* rhombohedral SrCoF6 in #166: the RPA on formation and cohesion (on r2SCAN's orbitals) RPA cohesive energy 3.88 eV per atom
* zircon-type praseodymium chromate(V): DFT-r2SCAN formation energy per atom -2.77 eV per atom
* BaAg2O2 in I41/amd: a learned potential, at 300 K with vibrations, on a structure that the potential relaxed and DFT didn't MLIP atomic volume at 300 K with phonon contributions 18.36 Å³ per atom
* hexagonal ScAgGe in #189: DFT-r2SCAN formation energy per atom -0.60 eV per atom
* orthorhombic Tl4SeI2 in #64: r2SCAN+rVV10 formation energy per atom -0.48 eV per atom
* RbCu2Br3 in Cmcm: DFT-HSE06 calculated minimum vertical gap between the valence and conduction bands 3.40 eV, calculated Eg (with SOC) 3.35 eV
* Ti5VC6 in C2/m: PBEsol+DMFT at 600 K with a fixed double counting magnetic-ion character at the poorer band edge in DMFT, set to 0 if gapless or if a wide band determines the gap 0.00 %
* orthorhombic PtGeSe in #29: DFT-HSE06 net magnetization 0.00 μ_B/atom
* tetragonal Ag2CuVTe4 in #111: r2SCAN+rVV10 calculated minimum vertical gap between the valence and conduction bands 0.90 eV
* tetragonal Ca4H6O in #137: DFT-HSE06 modulus of elasticity (HSE06) 77 GPa, HSE06 shear modulus G 31 GPa, bulk modulus calculated with the HSE06 hybrid functional 49 GPa, specific modulus 40.4 GPa cm³/g
* cubic Fe6Ga2B in #225, (311)-oriented surface: DFT-r2SCAN E_vac − EF 4.52 eV
* monoclinic Cu2ZnSiSe2S2 in #5: the RPA on the bulk modulus (on r2SCAN's orbitals) B_RPA 81 GPa
* rock-salt lanthanum monotelluride: DFT-r2SCAN mean atomic volume 34.3 Å³ per atom; vs expt.: volume = 33.11 Å³/atom (diffraction)
* anti-bixbyite calcium nitride: DFT-r2SCAN net magnetization 0.00 μ_B/atom
* monoclinic Sr6Y2Al4O15 in #13: DFT-r2SCAN net magnetization 0.00 μ_B/atom
* CuAu-ordered GaAlAs2: DFT-r2SCAN reaction energy for release of solid As 0.89 eV per As atom, first-step mass loss due to As release 30.4 %